Simulation summary

Sr2MgBi2 in No. 36, (110)-oriented surface, 4.7 Å film
functional: DFT-PBEsol
electron affinity (EA): 2.78 eV

GdSn2 in No. 63, (010)-oriented surface, 8.1 Å film
functional: DFT (r2SCAN)
surface energy per unit area: 1.00 J m-2

Lu2Si2O7 in No. 96
functional: DD-RSH-CAM
calculated E_gap: 9.03 eV
experiment: Lu2Si2O7 (C2/m): optical gap = 7.15 eV (10 K, exciton peak in synchrotron VUV luminescence excitation)

YMn3AlGa3O12 in R-3
functional: DFT-PBEsol
remark: not the ground state; doubtful
m_e*: 1.49 m0

PdNi2P in Cmcm, (001) surface, 9.7 Å film
functional: SCAN+rVV10
calculated E_gap: 0.00 eV

VNb2TaC4 in No. 123, point defect W_Nb, 1 in 8
functional: HSE03
remark: doubtful: the cells may differ in a second way, such as a distortion that only some of them made, so their differences needn't come from the stated change
D(E) averaged from about 0.4 eV below to about 0.4 eV above E_F: 0.368 states/eV per atom

BaTiF6 in R-3m, (11-20) surface, 11.1 Å film
functional: HISS+SOC
remark: doubtful: it includes the strain energy of another functional's geometry
surface energy per unit area: 0.21 J m-2

ZrSnS4 in No. 11, 2D sheet, 2 layers
functional: optB86b-vdW
electron affinity (EA): 5.49 eV

CaNbRh2 in P4/mmm, (110) surface, 11.1 Å film
functional: DFT (LDA)
D(E) averaged from about 0.2 eV below to about 0.2 eV above E_F: 0.802 states/eV per atom

Ga4Al3Sb7 in No. 146, point defect Ge_Ga (site 2 of 2), 1 in 8
functional: SevenNet-l3i5+D3(BJ) (machine-learned potential)
ΔE_sub: 0.74 eV

Ni5Ge in No. 65, (010)-oriented surface, 10.4 Å film
functional: DFT (r2SCAN)
D(E) averaged from about 0.2 eV below to about 0.2 eV above E_F: 0.880 states/eV per atom
spin polarisation in the vicinity of the Fermi level: -59.56 %
largest on-site spin moment: 0.465 μB

TiCoPtAl in No. 160, point defect Nb_Ti, 1 in 8
functional: SevenNet-l3i5 (machine-learned potential)
ΔE_sub: 1.01 eV

V2GaC MAX phase, (10-10)-oriented surface, 5.0 Å film
functional: DFT-PBEsol
D(E) averaged from about 0.2 eV below to about 0.2 eV above E_F: 0.759 states/eV per atom

HfAu5 in No. 65, (010)-oriented surface, 18.1 Å film
functional: DFT (LDA)
vacuum work function: 5.33 eV

Sc6C2Bi3 in No. 139, (101)-oriented surface, 4.3 Å film
functional: r2SCAN+SOC
vacuum work function: 2.96 eV

Ti5Pt3 in No. 193, point defect V_Ti^0 (15-fold site), 32-atom cell, Ti-rich
functional: DFT (r2SCAN)
formation energy E_f: 3.36 eV

HfTiV2O8 in No. 65, (010)-oriented surface, 9.9 Å film
functional: DFT (r2SCAN)
vacuum work function: 5.27 eV

Pd5Cu4 in No. 139
functional: DFT-PBEsol
formation enthalpy: -0.07 eV per atom

ScSH in No. 187, (11-20)-oriented surface, 8.7 Å film
functional: PET-OMAD-S (machine-learned potential)
surface energy per unit area: 1.44 J m-2

Ni2AuSn in No. 139
functional: DFT (r2SCAN)
formation enthalpy: -0.04 eV per atom

TaNbWRu in No. 216, (110)-oriented surface, 9.0 Å film
functional: PET-MAD-S 1.6 (machine-learned potential)
surface energy per unit area: 2.89 J m-2

ZrAgAl in No. 187, (11-20)-oriented surface, 6.7 Å film
functional: DFT-PBEsol
vacuum work function: 4.31 eV

Cu2MoTe4 in No. 82, point defect V_Te^0, 35-atom cell
functional: r2SCAN+rVV10
mean outward NN displacement Δr around the defect: -0.072 Å
maximum atomic displacement in the host lattice: 0.303 Å

La8SnBi3Te4 in No. 166, point defect V_Te^0 (site 2 of 2), 32-atom cell, from the pure elements
functional: TM
remark: doubtful: it includes the strain energy of another functional's geometry
formation energy E_f: 4.36 eV

NiSiSe in No. 29
functional: HISS
remark: doubtful
calculated E_gap: 0.50 eV

Co in No. 225, (110)-oriented surface, 11.0 Å film
functional: DFT (LDA)
D(E) averaged from about 0.2 eV below to about 0.2 eV above E_F: 1.219 states/eV per atom
spin polarisation in the vicinity of the Fermi level: -69.03 %
largest on-site spin moment: 1.795 μB

Mn2CoB2 in No. 65, point defect Ni_Co, 1 in 6
functional: DFT-PBEsol
D(E) averaged from about 0.4 eV below to about 0.4 eV above E_F: 0.803 states/eV per atom
spin polarisation in the vicinity of the Fermi level: -1.82 %
net μ_spin per cell: 28 μB
largest on-site spin moment: 1.751 μB

TaRhZn2 in No. 35
functional: hybrid DFT (HSE06)
calculated E_gap: 0.00 eV

BaPd3Ga4 in No. 123, point defect V_Ga^0, 32-atom cell, from the pure elements
functional: hybrid DFT (HSE06)
remark: doubtful: it includes the strain energy of another functional's geometry
formation energy E_f: 1.43 eV

InGa4Al in No. 12, (100)-oriented surface, 6.8 Å film
functional: hybrid DFT (HSE06)
D(E) averaged from about 0.2 eV below to about 0.2 eV above E_F: 0.337 states/eV per atom

CsCl-type RhGa, (110)-oriented surface, 6.4 Å film
functional: DFT-PBEsol
vacuum work function: 4.88 eV

YMnPdSi2 in I-4m2, (100) surface, 8.0 Å film
functional: PBEsol+DMFT
largest long-lived d-shell local moment in the paramagnetic state: 3.457 μB
highest instantaneous on-site magnetic moment of the d electrons: 3.607 μB